Calculated properties

Formula, Symmetry, System, Functional, Result, expt.
Na2LaSbTe3S, Pm, -, r²SCAN, ΔH_f -1.18 eV atom⁻¹, -
TiSe2, "R-3m, rhombohedral", at p = 2 GPa, r2SCAN+D3(BJ), atomic volume 22.6 A^3/atom, TiSe2 (P-3m1) at ambient pressure: volume = 21.60 Å³/atom (diffraction)
TiSTe, P3m1, +1.2% biaxial strain in the (0001) plane, r2SCAN+D3(BJ), density of states within about 0.2 eV of the Fermi energy 0.375 states/eV per atom; energy difference ΔE with respect to the unstrained lattice 2.389 meV atom⁻¹; mean biaxial stress (tension positive) 1.554 GPa, -
NaP3O8, C2/m, -, PBEsol, m_h* (harmonic average over directions) 1.628 m_0; optical transition energy (median) 12.29 eV, -
HfCu4Cd, F-43m, -, MACE-MPA-0 (machine-learned potential), lowest zone-center optical phonon frequency (negative if imaginary) 86.53 cm⁻¹, -
In7N3Sb2As2, "P1, triclinic", at p = 0.5 GPa, r²SCAN, dilatation ΔV/V -0.653 %, -
La2TaPt4Si3, "P-4m2, tetragonal", -, PET-OMat-S (machine-learned potential), VRH shear modulus G 44.96 GPa; Hill-averaged Young's modulus 122.0 GPa; elastic constant C11 206.5 GPa; elastic constant C12 83.82 GPa; elastic constant C13 126.3 GPa; elastic constant C33 190.6 GPa, -
Cr2ZnN, "P6_3/mmc, hexagonal", -, r²SCAN, compression modulus 148 GPa, -